First-principles data

- VTiN2 (Pmm2, orthorhombic): r2SCAN meta-GGA lattice constant a 2.663 Å, lattice constant b 2.817 Å, lattice constant c 4.877 Å, density 5.757 g/cm³, mean distance to the nearest neighbour 2.082 Å, shortest distance from V to its first shell of neighbours 2.061 Å
- α-Zn3P2, -1% uniaxial strain along [110]: MACE-MPA-0+D3(BJ) (machine-learned potential) energy relative to the unstrained cell 0.316 meV/atom, uniaxial stress, positive in tension -0.562 GPa
- 1T-HfSe2 (P-3m1): PBE+D3(BJ) bulk modulus 36 GPa
- LaCsS2 (R-3m, rhombohedral), +1.5% shear strain between [0001] and [1-100]: PET-MAD-S 1.6 (machine-learned potential) energy relative to the unstrained cell 0.532 meV/atom, shear stress 0.349 GPa
- M'-TaYO4, +0.5% biaxial strain in the (100) plane: AM05 energy relative to the unstrained cell 0.520 meV/atom, mean in-plane stress, positive in tension 1.350 GPa
- hexagonal diamond Si: DFT (PBE) volume 20 Å³/atom; vs measured: Si (Fd-3m): volume = 20.02 Å³/atom (300 K, diffraction)
- AlGa2InP4 (Cm, monoclinic), +2% biaxial strain in the (010) plane: DFT (PBE) volume 23 Å³/atom
- Ti3NbGe4Si4 (C2, monoclinic): PET-OMat-S (machine-learned potential) shear modulus (Hill average) 95.21 GPa, Young's modulus (Hill average) 230.5 GPa, Poisson's ratio (Hill average) 0.211, longitudinal speed of sound in a polycrystal 6.697 km/s, transverse speed of sound in a polycrystal 4.055 km/s, elastic Debye temperature 537.7 K
- MnCdSeTe (R-3m, rhombohedral): rSCAN density of states within about 0.2 eV of the Fermi level 0.427 states/eV per atom, spin polarisation near the Fermi level -7.29 %, largest spin moment on one atom 4.187 μB
- GeSnSi4N8 (P1, triclinic), +2.4% uniaxial strain along [100], other dimensions held: DFT (PBEsol) calculated band gap 2.5 eV
- K2GeO3 (C2/c, monoclinic): MACE-MPA-0 (machine-learned potential) formation energy -1.7 eV/atom
- MnP-type RuAs, -2% uniaxial strain along [001]: r2SCAN meta-GGA lattice constant a 5.692 Å, lattice constant b 3.438 Å, lattice constant c 6.208 Å, density 9.624 g/cm³, mean distance to the nearest neighbour 2.456 Å, shortest distance from As to its first shell of neighbours 2.456 Å; vs measured: RuAs (orthorhombic Pnma, metallic phase): a = 5.724, b = 3.328, c = 6.323 Å (single crystal, 293 K, Pnma setting, single-crystal X-ray diffraction, on the paper's own axes)